DFT results

1. In3ScN4 [P3m1]: GGA-PBEsol Debye temperature from elastic constants 390.6 K
2. Na4Mg2SeS3 [P1]: HSE06@PBE calculated energy band gap 3.51 eV
3. In3AlN2Sb2 [Pmm2], on the lattice of Ga3AlN2Sb2: GGA-PBEsol average nearest-neighbor distance 2.163 Å, average distance from the In site to its 2 nearest neighbors 2.116 Å
4. Co2GeSi [P21]: rev-vdW-DF2 (remark: doubtful: it includes the strain energy of another functional's geometry) ΔEf -0.40 eV/atom
5. Ge2Si9C [P3m1], -0.8% biaxial strain in the (0001) plane: GFN1-xTB (tight binding) DOS within ~0.4 eV of EF 0.151 states/eV per atom, strain-induced change in total energy 1.588 meV per atom, mean in-plane stress σ∥ (positive = tensile) -1.567 GPa
6. GeSi2C3 [P63mc], -2.4% biaxial strain in the (11-20) plane, other dimensions held: HSEsol calculated lowest direct band-gap energy E_dir 4.187 eV
7. ZnSiO3 [C2/m], +2% uniaxial strain along [010]: GGA-PBE atomic volume 9.9 A^3/atom [experiment: unstrained ZnSiO3 (C2/c): volume 11.05 Å³/atom (diffraction)]
8. W2SSe3 [Pmn21], -1.5% biaxial strain in the (001) plane: PBE0@PBE calculated energy band gap 1.97 eV
9. MnNi [R-3m], on the lattice of RuNi: GGA-PBEsol (remark: doubtful) DOS within ~0.2 eV of EF 1.937 states/eV per atom, spin polarization P close to the Fermi level 4.52 %, maximum atom-resolved spin moment 1.948 μ_B
10. Ba2NbSnO6 [P4/mmm]: GGA-PBEsol density ρ 6.755 g/cc, average nearest-neighbor distance 2.212 Å, unit cell dimension a 4.148 Å, c lattice constant 8.318 Å, average distance from the Ba site to its 12 nearest neighbors 2.937 Å
11. TaCo2Al [P4/mmm]: GGA-PBEsol (remark: doubtful) c33 199.5 GPa
12. Ca2TiSnO6 [Pmm2]: r²SCAN (remark: doubtful: it includes the strain energy of another functional's geometry) ΔEf -2.89 eV/atom
13. Si5CGe4 [R3m], +3% biaxial strain in the (0001) plane: GFN1-xTB (tight binding) DOS within ~0.2 eV of EF 0.053 states/eV per atom, strain-induced change in total energy 21.26 meV per atom, mean in-plane stress σ∥ (positive = tensile) 5.244 GPa
14. Ge3Si3N8 [Cc]: PET-OMAD-S (machine-learned potential) atomic volume 11.5 A^3/atom
15. InAl2 [I4/mmm], at 12 GPa: GGA-PBEsol atomic volume 16.9 A^3/atom
16. Sc3In2N5 [C2/m], +1% uniaxial strain along [001]: GGA-PBEsol atomic volume 11.8 A^3/atom